DFT results

Calculations on CaCuAl in I4/mmm with PET-OMat-S (machine-learned potential) yield a VRH shear modulus G of 27.04 GPa, a VRH-averaged elastic modulus E of 68.08 GPa, a ΔE (vs. P-62m phase) of 24.95 meV/atom, an isotropic Poisson ratio (VRH) of 0.259, a polycrystalline longitudinal sound velocity of 4.997 km/s and a speed of sound (shear waves, polycrystal) of 2.850 km/s.

Calculations on Mg5NiO6 in C2/m with HSE06 yield a theoretical energy gap of 5.26 eV.

With TASK, we obtain for Li2ScTlS2Se2 in P1 (remark: doubtful) a harmonic average of the effective mass of holes over crystal directions of 2.596 m₀.

Calculations on Cu2HgTiS4 in I-42m with PBEsol yield an E_form of -0.62 eV/atom.

Calculations on HfTi4Mn in C2/m ((001) in-plane biaxial strain of -1.2%) with r2SCAN yield an atomic volume of 16.4 Å³ per atom.

With PBEsol, we obtain for NaAgCl2 in P-4m2 an E_form of -1.09 eV/atom.

With PBEsol, we obtain for CaHfSb in P4/nmm a bulk modulus B of 67 GPa.

Calculations on ZrPd2Al in Immm with HSE03 yield an atomic volume of 16.6 Å³ per atom.

Calculations on Hf3InN in Pm-3m with r²SCAN+rVV10 yield an E_form of -0.84 eV/atom.

With PBEsol, we obtain for Ga2AlB2N5 in R3m an E_form of -0.70 eV/atom.

With r2SCAN, we obtain for Sr2ThLi2Se5 in C2/m a CBM effective mass of 0.57 m₀.

Calculations on ZrPdIn in P63/mmc with SevenNet-l3i5 (machine-learned potential) yield an E_form of -0.61 eV/atom.

Calculations on Hf8Rh2AgAu in I4/mmm ((110) in-plane biaxial strain of -3%) with PBEsol yield an atomic volume of 18.5 Å³ per atom.

Calculations on Sr2GaAl in R3m with HISS yield a density of states within about 0.2 eV of the Fermi energy of 0.375 states/eV per atom.

Calculations on Hg4CdS3Se2 in I4mm with HSE06 yield an atomic volume of 21.9 Å³ per atom.

With LDA, we obtain for Sn3Pb3Si2 in P3m1 a theoretical energy gap of 0.00 eV.

Calculations on Ca3ZnN2O in P4/mmm with WC yield an atomic volume of 15.0 Å³ per atom.

Calculations on NaCuZnSnSe4 in I-4 with HISS yield a CBM effective mass of 0.17 m₀.

Calculations on Hg3Zn3SeTe5 in P3m1 with PET-MAD-S 1.6 (machine-learned potential) yield an E_form of -0.39 eV/atom.

Calculations on HfTi2AlB in P4/mmm (on the lattice of HfTi2InB) with PBEsol yield a lowest zone-centre optic mode frequency (negative when imaginary) of 153.7 cm-1.

Calculations on stannite Cu2HgSnS4 ((001) in-plane biaxial strain of -1.5%) with HSE06 yield a theoretical energy gap of 0.89 eV. In experiments on unstrained Cu2HgSnS4 (I-42m), the optical gap is 0.9 eV (at an unstated temperature).

Calculations on Cs2AlCl5 in I4mm with r2SCAN yield an E_form of -2.11 eV/atom.

With PET-OMat-S (machine-learned potential), we obtain for TiIrSi2 in Pmn21 a lowest zone-centre optic mode frequency (negative when imaginary) of 33.94 cm-1.

With r2SCAN, we obtain for Hf3BN2 in Immm ((001) in-plane biaxial strain of -0.75%) a density of states within about 0.2 eV of the Fermi energy of 0.208 states/eV per atom, an E(ε) − E(0) of 2.358 meV/atom and a ⟨σ∥⟩ (tension positive) of -4.135 GPa.